{"formula": "Sc5Ir3", "sg": "P-1", "xc": "PBEsol", "electronic DOS in a window of about ±0.4 eV centered on the Fermi energy [states/eV per atom]": 0.752}
{"formula": "ZrV2SnSe8 (zirconium vanadium tin selenide)", "sg": "C2, #5", "xc": "r²SCAN+D3(BJ)", "volume per atom [Å3/atom]": 23.3}
{"formula": "(11-20)-oriented Sc2SeSi surface", "sg": "R-3m, #166", "case": "t_film = 11.3 Å", "xc": "LDA", "work function φ [eV]": 4.14}
{"formula": "(010)-oriented intermetallic Ta5Ru surface", "sg": "Cmmm, #65", "case": "t_film = 6.8 Å", "xc": "WC", "remark": "doubtful: it includes the strain energy of another functional's geometry", "E_surf [J m-2]": 2.96}
{"formula": "(100)-oriented intermetallic PdAu2Zn6 surface", "sg": "C2/m, #12", "case": "t_film = 16.7 Å", "xc": "HSE06", "theoretical energy gap [eV]": 0.00}
{"formula": "NbInS2 (niobium indium sulfide)", "sg": "P-6m2, #187", "xc": "PBEsol", "electronic DOS in a window of about ±0.2 eV centered on the Fermi energy [states/eV per atom]": 0.323, "average vF [10⁵ m/s]": 4.288}
{"formula": "intermetallic La3Cu2", "sg": "I4/mmm, #139", "xc": "PBEsol", "volume per atom [Å3/atom]": 25.0}
{"formula": "(001)-oriented intermetallic MnIr4 surface", "sg": "I4/m, #87", "case": "t_film = 7.6 Å", "xc": "HSEsol", "remark": "not the ground state", "magnetic moment [Bohr magnetons per atom]": 0.61}
{"formula": "In2GaPSb2", "sg": "I-4m2", "case": "(100) surface, 4.4 Å film", "xc": "r²SCAN", "conduction band minimum below the vacuum level [eV]": 3.86}
{"formula": "Ta6CN2", "sg": "P-3m1", "case": "neutral C-on-N antisite, 36-atom cell, from the pure elements", "xc": "HSE06", "remark": "doubtful: it includes the strain energy of another functional's geometry", "formation enthalpy [eV]": 0.16}
{"formula": "ordered In1.5Ga1.5BAs4", "sg": "Pm, #6", "case": "silicon substituting for indium (Si_In) (site 1 of 3), 1 out of 6", "xc": "r²SCAN", "unit-cell parameter a [Å]": 6.957, "b lattice parameter [Å]": 3.934, "c lattice constant [Å]": 13.01, "mean dopant–neighbour distance over the 4 closest atoms [Å]": 2.466, "relative change in volume per atom [%]": -1.406}
{"formula": "MnI4 (manganese iodide)", "sg": "P-1, #2", "case": "iron substituting for manganese (Fe_Mn), 1 out of 6", "xc": "rVV10", "unit-cell parameter a [Å]": 6.888, "b lattice parameter [Å]": 7.452, "c lattice constant [Å]": 7.457, "mean dopant–neighbour distance over the 6 closest atoms [Å]": 2.681, "relative change in volume per atom [%]": -0.673}
{"formula": "Pt5PdCu4", "sg": "P4/mmm", "xc": "r²SCAN+SOC", "remark": "doubtful: it includes the strain energy of another functional's geometry", "formation energy per atom [eV/atom]": -0.12}
{"formula": "CdZn3STe3", "sg": "Pm", "case": "I substituting for Te (site 3 of 6), 1 in 12", "xc": "r²SCAN", "unit-cell parameter a [Å]": 10.25, "b lattice parameter [Å]": 4.292, "c lattice constant [Å]": 10.26, "mean dopant–neighbour distance over the 4 closest atoms [Å]": 2.931, "relative change in volume per atom [%]": 1.715}
{"formula": "intermetallic PdAl2", "sg": "Fm-3m, #225", "case": "platinum substituting for palladium (Pt_Pd), 6.25% Pt doping", "xc": "MS-B86bl", "remark": "doubtful", "electronic DOS in a window of about ±0.4 eV centered on the Fermi energy [states/eV per atom]": 0.340}
{"formula": "CaMoO5Si", "sg": "C2/c, #15", "case": "bismuth substituting for silicon (Bi_Si), 1 out of 4", "xc": "PBEsol", "cell spin magnetic moment [μ_B]": 7, "largest local spin magnetic moment μ_spin [μ_B]": 0.996}
{"formula": "Mg2IrSi2", "sg": "P4/mbm", "xc": "MACE-MPA-0 (machine-learned potential)", "volume per atom [Å3/atom]": 16.1}
{"formula": "(110)-oriented BrI2La surface", "sg": "P21/m, #11", "case": "t_film = 11.6 Å", "xc": "HSE06", "theoretical minimum direct energy gap [eV]": 3.738}
{"formula": "CNZr2", "sg": "P3m1, #156", "case": "neutral zirconium vacancy (V_Zr) (site 3 of 6), 36 atoms/cell", "xc": "r²SCAN", "average outward displacement of the defect's nearest neighbors [Å]": 0.143, "maximum host-atom displacement [Å]": 0.161}
{"formula": "NbN (niobium nitride)", "sg": "P-62m, #189", "case": "neutral nitrogen interstitial (N_i), 36 atoms/cell", "xc": "r²SCAN", "electronic DOS in a window of about ±0.4 eV centered on the Fermi energy [states/eV per atom]": 0.098}
{"formula": "MgCdZnSeS2", "sg": "C2", "xc": "r²SCAN", "remark": "doubtful: it includes the strain energy of another functional's geometry", "formation energy referenced to the Imm2 phases of MgCdZnS3 and MgCdZnSe3 [meV atom⁻¹]": 1.189}
{"formula": "NiAl2O4", "sg": "Imma", "measured": "NiAl2O4 (spinel, Fd-3m): optical gap 3.34 eV (ceramic, 298 K, UV-Vis absorption)", "xc": "HSE06", "theoretical largest eigenvalue gap in the neighborhood of the Fermi level [eV]": 4.933, "theoretical HOMO-LUMO gap [eV]": 4.933, "largest local spin magnetic moment μ_spin [μ_B]": 1.687}
{"formula": "K2NaLiTe2", "sg": "P-4m2", "case": "neutral Na-on-Li antisite, 48-atom cell, from the pure elements", "xc": "PBEsol", "formation enthalpy [eV]": 0.16}
{"formula": "(101)-oriented intermetallic Sc3Au2Cu surface", "sg": "P4/mmm, #123", "case": "t_film = 12.6 Å", "xc": "LDA", "theoretical energy gap [eV]": 0.00}
{"formula": "SrO3 (strontium oxide)", "sg": "Aea2, #41", "xc": "HSE06", "electron band mass [m0]": 1.05}
{"formula": "NiWO4 (nickel tungsten oxide)", "sg": "P21/c, #14", "case": "(010) face, t_film = 7.0 Å", "xc": "r²SCAN", "largest local spin magnetic moment μ_spin [μ_B]": 1.661}
{"formula": "Rb2PdSe2 (rubidium palladium selenide)", "sg": "Immm, #71", "case": "cesium substituting for rubidium (Cs_Rb), 1 out of 16", "xc": "r²SCAN", "unit-cell parameter a [Å]": 3.810, "b lattice parameter [Å]": 7.682, "c lattice constant [Å]": 10.19, "mean dopant–neighbour distance over the 17 closest atoms [Å]": 3.926, "relative change in volume per atom [%]": 0.714}
{"formula": "Hf2NbTe6 (hafnium niobium telluride)", "sg": "C2/m, #12", "case": "2D sheet, 1L", "xc": "r²SCAN", "work function φ [eV]": 4.75}
{"formula": "CSi", "sg": "Cmc21, #36", "measured": "a = 3.078, b = 5.335, c = 15.122 Å (292 K, diffraction, on the paper's own axes); CSi (phase not stated): density 3.2 g/cm³ (fiber)", "xc": "r²SCAN", "unit-cell parameter a [Å]": 3.078, "b lattice parameter [Å]": 5.330, "c lattice constant [Å]": 15.10, "ρ_calc [g/cc]": 3.225, "mean nearest-neighbour distance [Å]": 1.884, "average bond length from Si to its 4 closest atoms [Å]": 1.886}
{"formula": "(001)-oriented intermetallic Pd13Sn2 surface", "sg": "P-1, #2", "case": "t_film = 15.4 Å", "xc": "HSEsol", "theoretical energy gap [eV]": 0.00}
{"formula": "Ag2GeHgSSe2Te", "sg": "P1, #1", "xc": "PBEsol", "average bond length from Te to its 4 closest atoms [Å]": 2.715}
{"formula": "intermetallic Sr3Cu4Al2", "sg": "C2/m, #12", "case": "yttrium substituting for strontium (Y_Sr) (15-fold site), 1 out of 9", "xc": "PBEsol", "electronic DOS in a window of about ±0.4 eV centered on the Fermi energy [states/eV per atom]": 0.518}